Simulation summary

According to DFT-r2SCAN, CaPtO₃ (Cmcm) (temperature: 300) has a lattice thermal conductivity in its best direction at 300 K by the Boltzmann equation in r2SCAN of 45.82 W/(m K), a mean lattice thermal conductivity with one isotope of each element at 300 K by the Boltzmann equation in r2SCAN of 26.88 W/(m K), a share of the heat-carrying phonons' scattering that is by four-phonon collisions at 300 K by the Boltzmann equation in r2SCAN of 4.7 %, a free path beyond which half of the heat is carried at 300 K by the Boltzmann equation in r2SCAN of 47.3 nm, a lattice thermal conductivity along a at 300 K by the Boltzmann equation in r2SCAN of 45.82 W/(m K) and a lattice thermal conductivity along b at 300 K by the Boltzmann equation in r2SCAN of 12.13 W/(m K).

According to DFT-r2SCAN, Ta3V3C (Fd-3m) has a shear modulus of 100 GPa and a Young's modulus of 262 GPa.

At the DFT-HSE06 level, lanthanum titanium oxynitride (LaTiO₂N) (Ima2) shows a theoretical band gap of 3.0 eV.

According to r²SCAN+rVV10, the (0001) surface of WTe2 (R-3m) has a surface energy of 0.2 J/m².

According to r²SCAN+rVV10, ordered SnSb₀.₅As₁.₅ (I4/mmm) has a magnetic moment of 0.0 μB per atom.

At the r²SCANh level, Rb₆MnInO₆ (P2₁) shows a theoretical band gap of 2.2 eV.

According to r²SCAN+DMFT at 600 K with a fixed double counting, paramagnetic, with an assumed rate for phonons, Ti₅Fe₇Sb₄ (P-43m) (double counting: fixed, bands: r2scan, kelvin: 600) has a resistivity at 600 K by DMFT of 236 μΩ cm.

According to r²SCAN+rVV10, Na₃Ba₂SrTi₃Ta₃O₁₈ (P3m1) has a magnetic moment of 0.0 μB per atom.

At the DFT-HSE06 level, lanthanum tantalate (LaTaO₄) (P2/c) shows a theoretical band gap of 5.5 eV.

At the DFT-HSE06 level, ZnInOF₃ (Amm2) shows a theoretical band gap of 3.9 eV.

According to DFT-r2SCAN, Ni₂Be₃Si (P31m) has a formation energy of -0.3 eV per atom.

At the DFT-r2SCAN level, Sr₃Ir₂O₈ (P-6) shows a largest atomic moment of 0.77 μB, a magnetisation of 0.00 T and a lead of parallel spins over the best other order of -36 meV per magnetic atom.

At the DFT-r2SCAN level, CsMgZnBiSe (C222₁) shows a volume of 32 Å³ per atom.

According to r²SCAN's bands fitted to HSE06's (with spin-orbit coupling), BaZn₂N₂ (I4₁/amd) (temperature: 600, bands: hse06, carriers: holes, doping: 19) has a band gap of the bands used, in HSE06 with spin-orbit coupling of 1.82 eV.

According to r²SCAN, harmonic, LaAuAl4Ge2 (R-3m) (element: Au) has a root-mean-square displacement of Au along one axis at 298 K by r2SCAN of 0.072 Å.

According to Boltzmann equation in r²SCAN+rVV10, tin telluride (SnTe) (Pnma) (temperature: 300) has a mean lattice thermal conductivity at 300 K by the Boltzmann equation in r2SCAN of 1.38 W/(m K), a lattice thermal conductivity in its worst direction at 300 K by the Boltzmann equation in r2SCAN of 0.68 W/(m K), a mean width of the phonons, as a share of their frequency, at 300 K by the Boltzmann equation in r2SCAN of 1.90 % and a share of the lattice thermal conductivity that is tunnelling between modes at 300 K by the Boltzmann equation in r2SCAN of 4.00 %. Experimentally, SnTe (Fm-3m) has a thermal conductivity of 3.78 W/(m K) (polycrystal, 323 K, less the electrons' part, laser flash).

At the DFT-HSE06 level, La₂Si₂As₂P₃H (P2₁) shows a theoretical band gap of 0.5 eV.

At the Boltzmann equation in PET-MAD, on a structure that the potential relaxed and DFT didn't level, MgZnO2 (P3m1) (temperature: 300, grain: 20) shows a mean lattice thermal conductivity at 300 K by the Boltzmann equation in a learned potential of 45.42 W/(m K), a lattice thermal conductivity in its best direction at 300 K by the Boltzmann equation in a learned potential of 49.21 W/(m K), a lattice thermal conductivity in its worst direction at 300 K by the Boltzmann equation in a learned potential of 37.83 W/(m K), a ratio of the best direction's lattice thermal conductivity to the worst's at 300 K by the Boltzmann equation in a learned potential of 1.30, a mean lattice thermal conductivity with one isotope of each element at 300 K by the Boltzmann equation in a learned potential of 49.83 W/(m K) and a mean width of the phonons, as a share of their frequency, at 300 K by the Boltzmann equation in a learned potential of 0.83 %.

According to HSEsol, iridium monoboride (IrB) (F-43m) has a theoretical band gap of 0.5 eV.

According to DFT-HSE06, Mg₅Ga₆O₁₄ (C2/m) has a theoretical least direct gap of 4.79 eV and a theoretical band gap with spin-orbit coupling of 4.73 eV.

According to DFT-HSE06, KYHf₃CN₄ (P6₃mc) has a theoretical least direct gap of 1.99 eV.

According to DFT-HSE06, BaMg2BiSb (Pnma) has a theoretical least direct gap of 1.20 eV.

At the Boltzmann equation in r²SCAN level, zinc germanium arsenide (ZnGeAs₂) (P-4m2) (temperature: 300) (remark: without scattering by electrons) shows a mean lattice thermal conductivity in r2SCAN at 300 K of 25.7 W/(m K), a lattice thermal conductivity in its worst direction at 300 K by the Boltzmann equation in r2SCAN of 21.92 W/(m K) and a ratio of the best direction's lattice thermal conductivity to the worst's at 300 K by the Boltzmann equation in r2SCAN of 1.26. In the lab, ZnGeAs2 (I-42d) shows a thermal conductivity of 0.11 W/(cm K) (300 K).

According to DFT-PBEsol, Ti₃WC₄ (C2/m) has a formation energy of -0.8 eV per atom.